Simulation summary

Task: estimate the rev-vdW-DF2 result for Br2Cr2OSe [Pmm2].
Answer: lattice constant a 3.372 Å, lattice constant b 4.800 Å, lattice constant c 7.635 Å, density 4.820 g/cm³ and mean distance to the nearest neighbour 2.316 Å

Q: What does PBE give for alpha-nickel(II) sulfide?
A: The lattice constant a is 3.451 Å, the lattice constant c is 5.190 Å, the density is 5.631 g/cm³ and the mean distance to the nearest neighbour is 2.378 Å.
Measurements on NiS (P63/mmc) find a = 3.428, c = 5.34 Å (B8 (NiAs type)) and a density of 5.5 g/cm³ (NiAs type).

Q: What does PBE+U give for LiAgMn2F6 [P21/m]?
A: The lattice constant a is 5.584 Å, the lattice constant b is 8.155 Å, the lattice constant c is 5.703 Å and the β of the conventional cell is 90.20 °.

Task: estimate the r2SCAN result for CN3V4 [P3m1].
Answer: lattice constant a 3.040 Å, lattice constant c 10.80 Å, density 4.950 g/cm³, mean distance to the nearest neighbour 1.884 Å, shortest distance from N to its first shell of neighbours 1.863 Å and longest distance from N to its first shell of neighbours 1.944 Å

Q: What does PBE give for Co2Er3Pb2Tb5 [F-43m]?
A: The lattice constant a is 13.60 Å.

Q: What does PBE+D3(BJ) give for rhombohedral bismuth selenide [R-3m] (ε_biax = -2% in the (0001) plane)?
A: The lattice constant a is 4.062 Å, the lattice constant c is 29.04 Å, the density is 7.861 g/cm³, the mean distance to the nearest neighbour is 2.889 Å, the shortest distance from Bi to its first shell of neighbours is 2.848 Å and the longest distance from Bi to its first shell of neighbours is 3.053 Å.
Measurements on unstrained Bi2Se3 (R-3m) find a density of 7.27 g/cm³ (solid at its melting point). Measurements on unstrained Bi2Se3 (rhombohedral alpha, R-3m) find a = 4.143, c = 28.636 Å (hexagonal setting).

Task: estimate the PBE result for AgAu2InSn [P3m1] (pressure: 6 GPa).
Answer: lattice constant a 4.544 Å, lattice constant c 5.864 Å, density 11.64 g/cm³, mean distance to the nearest neighbour 2.742 Å, shortest distance from Au to its first shell of neighbours 2.714 Å and longest distance from Au to its first shell of neighbours 3.320 Å

Q: What does PBE+D3(BJ) give for Sn4S5Te3 [Cm] (-1.5% biaxial strain in the (100) plane)?
A: The lattice constant a is 25.67 Å, the lattice constant b is 3.751 Å, the lattice constant c is 6.517 Å, the density is 5.514 g/cm³, the mean distance to the nearest neighbour is 2.673 Å and the shortest distance from S to its first shell of neighbours is 2.582 Å.

Q: What does PBEsol give for hexagonal sodium antimonide [P6_3/mmc] (ε_biax = +2.4% in the (11-20) plane)?
A: The lattice constant a is 5.385 Å, the lattice constant c is 9.656 Å, the density is 2.660 g/cm³, the mean distance to the nearest neighbour is 3.140 Å, the shortest distance from Na to its first shell of neighbours is 3.069 Å and the longest distance from Na to its first shell of neighbours is 3.580 Å.
When unstrained Na3Sb (hexagonal, P63/mmc) is measured, the density is 2.67 g/cm³ (calculated density). When unstrained Na3Sb (α, hexagonal, P63/mmc) is measured, a = 5.36, c = 9.5 Å.

Q: What does r2SCAN give for H2NNa [I-4] (pressure: 2 GPa)?
A: The lattice constant a is 5.665 Å, the lattice constant c is 10.88 Å, the density is 1.484 g/cm³ and the mean distance to the nearest neighbour is 1.365 Å.
Experiment gives H2NNa (Fddd) at ambient pressure a density of 1.39 g/cm³ (298 K).

Q: What does PBE+D3(BJ) give for I2LaN2Sb [Pmm2] (pressure: 4 GPa)?
A: The lattice constant a is 3.786 Å, the lattice constant b is 4.086 Å, the lattice constant c is 9.384 Å, the density is 6.206 g/cm³, the mean distance to the nearest neighbour is 2.469 Å and the shortest distance from Sb to its first shell of neighbours is 2.102 Å.

Task: estimate the PBEsol result for BiFeLaO6Sc [R3].
Answer: lattice constant a 5.657 Å, lattice constant c 13.83 Å, density 7.078 g/cm³, mean distance to the nearest neighbour 2.073 Å, shortest distance from O to its first shell of neighbours 1.943 Å and longest distance from O to its first shell of neighbours 2.382 Å

Q: What does PBE+D3(BJ) give for W3MoS8 [Imm2] (-1.6% biaxial strain in the (010) plane)?
A: The lattice constant a is 3.102 Å, the lattice constant b is 24.35 Å, the lattice constant c is 5.374 Å, the density is 7.395 g/cm³, the mean distance to the nearest neighbour is 2.395 Å and the shortest distance from S to its first shell of neighbours is 2.391 Å.

Q: What does r2SCAN give for Ga5PAs2Sb2 [R3m]?
A: The lattice constant a is 4.115 Å, the lattice constant c is 50.38 Å, the density is 5.211 g/cm³ and the mean distance to the nearest neighbour is 2.477 Å.

Task: estimate the PBEsol result for Li2Nb2O7Sr [Cmcm] (-0.5% strain applied along the [010] axis).
Answer: lattice constant a 17.99 Å, lattice constant b 5.557 Å, lattice constant c 5.580 Å, density 4.754 g/cm³, mean distance to the nearest neighbour 1.999 Å and shortest distance from Nb to its first shell of neighbours 1.860 Å
Measurements on Li2Nb2O7Sr (Cmcm) find a = 18.007, b = 5.598, c = 5.592 Å (diffraction, on the paper's own axes).

Q: What does PBE give for HfNiSi2 [Pmn2_1] (-1.5% strain applied along the [100] axis)?
A: The lattice constant a is 3.808 Å, the lattice constant b is 5.745 Å, the lattice constant c is 5.186 Å, the density is 8.589 g/cm³, the mean distance to the nearest neighbour is 2.454 Å and the shortest distance from Ni to its first shell of neighbours is 2.362 Å.

Q: What does PBE give for HZO [Pc] (ε_biax = -0.75% in the (100) plane)?
A: The lattice constant a is 5.196 Å, the lattice constant b is 5.177 Å, the lattice constant c is 5.312 Å, the density is 7.869 g/cm³, the mean distance to the nearest neighbour is 2.083 Å and the shortest distance from O to its first shell of neighbours is 2.046 Å.

Task: estimate the PBEsol result for a 2D sheet of SSe5W3.
Answer: lattice constant a 5.629 Å, mean distance to the nearest neighbour 2.468 Å, height between the outermost atoms 3.398 Å, shortest distance from S to its first shell of neighbours 2.395 Å and longest distance from S to its first shell of neighbours 2.395 Å

Task: estimate the PBE result for Cd6S3Se2Te [P3m1] (ε_biax = +1.5% in the (0001) plane).
Answer: lattice constant a 4.389 Å, lattice constant c 20.96 Å, density 5.015 g/cm³, mean distance to the nearest neighbour 2.625 Å, shortest distance from Se to its first shell of neighbours 2.670 Å and longest distance from Se to its first shell of neighbours 2.691 Å

Q: What does PBE give for GeO8Si3 [C2]?
A: The lattice constant a is 7.194 Å, the lattice constant b is 7.190 Å, the lattice constant c is 7.095 Å, the density is 2.578 g/cm³, the mean distance to the nearest neighbour is 1.639 Å and the β of the conventional cell is 90.29 °.

Q: What does PBE give for Dy12Mn2Co3Pb [Immm]?
A: The lattice constant a is 9.445 Å, the lattice constant b is 9.591 Å and the lattice constant c is 9.771 Å.

Q: What does PBE give for CdHg3SeTe4Zn [Cm] (ε_biax = +0.8% in the (010) plane)?
A: The lattice constant a is 23.94 Å, the lattice constant b is 4.544 Å, the lattice constant c is 6.531 Å, the density is 6.649 g/cm³, the mean distance to the nearest neighbour is 2.745 Å and the shortest distance from Se to its first shell of neighbours is 2.720 Å.

Task: estimate the PBE result for In2Ga2AlN5 [C2221] (+1% uniaxial strain along [010]).
Answer: lattice constant a 4.683 Å, lattice constant b 23.98 Å, lattice constant c 4.683 Å, density 5.888 g/cm³, mean distance to the nearest neighbour 2.008 Å and shortest distance from N to its first shell of neighbours 1.922 Å

Task: estimate the PBE result for MnTaZr [Imma].
Answer: lattice constant a 5.240 Å, lattice constant b 5.560 Å, lattice constant c 7.148 Å, density 10.43 g/cm³, mean distance to the nearest neighbour 2.719 Å and shortest distance from Mn to its first shell of neighbours 2.616 Å

Task: estimate the PBE result for trigonal Te [P3221] (+2.4% uniaxial strain along [0001]).
Answer: lattice constant a 4.456 Å, lattice constant c 6.114 Å, density 6.045 g/cm³, mean distance to the nearest neighbour 2.901 Å, shortest distance from Te to its first shell of neighbours 2.901 Å and longest distance from Te to its first shell of neighbours 2.901 Å
Experiment gives unstrained Te (A8 (Se type), hexagonal, P3121) a = 4.457, c = 5.927 Å (298 K). Experiment gives unstrained Te (metallic, P3121) a density of 6.25 g/cm³ (293 K).

Task: estimate the r2SCAN result for Ge3O8Si [C2/m] (+1% strain applied along the [001] axis).
Answer: lattice constant a 8.655 Å, lattice constant b 5.647 Å, lattice constant c 4.406 Å, density 5.767 g/cm³, mean distance to the nearest neighbour 1.824 Å and shortest distance from Ge to its first shell of neighbours 1.853 Å

Q: What does PBEsol give for AgAuIn2Pd2 [P3m1]?
A: The lattice constant a is 4.566 Å, the lattice constant c is 5.670 Å, the density is 12.12 g/cm³, the mean distance to the nearest neighbour is 2.769 Å and the shortest distance from Ag to its first shell of neighbours is 2.752 Å.

Task: estimate the rev-vdW-DF2 result for CdPbSe2 [Pmn2_1].
Answer: lattice constant a 4.163 Å, lattice constant b 4.359 Å, lattice constant c 12.10 Å, density 7.225 g/cm³ and mean distance to the nearest neighbour 2.748 Å

Task: estimate the PBEsol result for Pb6SSe2Te3 [C2/m] (+3.6% biaxial strain in the (001) plane).
Answer: lattice constant a 7.917 Å, lattice constant b 13.71 Å, lattice constant c 7.396 Å, density 8.041 g/cm³, mean distance to the nearest neighbour 3.088 Å and shortest distance from Se to its first shell of neighbours 3.093 Å

Q: What does PBEsol give for CoOPdTe [R3m]?
A: The lattice constant a is 3.170 Å, the lattice constant c is 21.54 Å, the density is 8.207 g/cm³ and the mean distance to the nearest neighbour is 2.097 Å.

Task: estimate the PBEsol result for CdMgO6Sn2 [R3].
Answer: lattice constant a 5.398 Å, lattice constant c 14.43 Å, density 6.434 g/cm³, mean distance to the nearest neighbour 2.071 Å, shortest distance from O to its first shell of neighbours 2.048 Å and longest distance from O to its first shell of neighbours 2.202 Å

Q: What does PBE give for C5MoTa3V [R3m]?
A: The lattice constant a is 3.118 Å, the lattice constant c is 37.95 Å, the density is 11.69 g/cm³ and the mean distance to the nearest neighbour is 2.191 Å.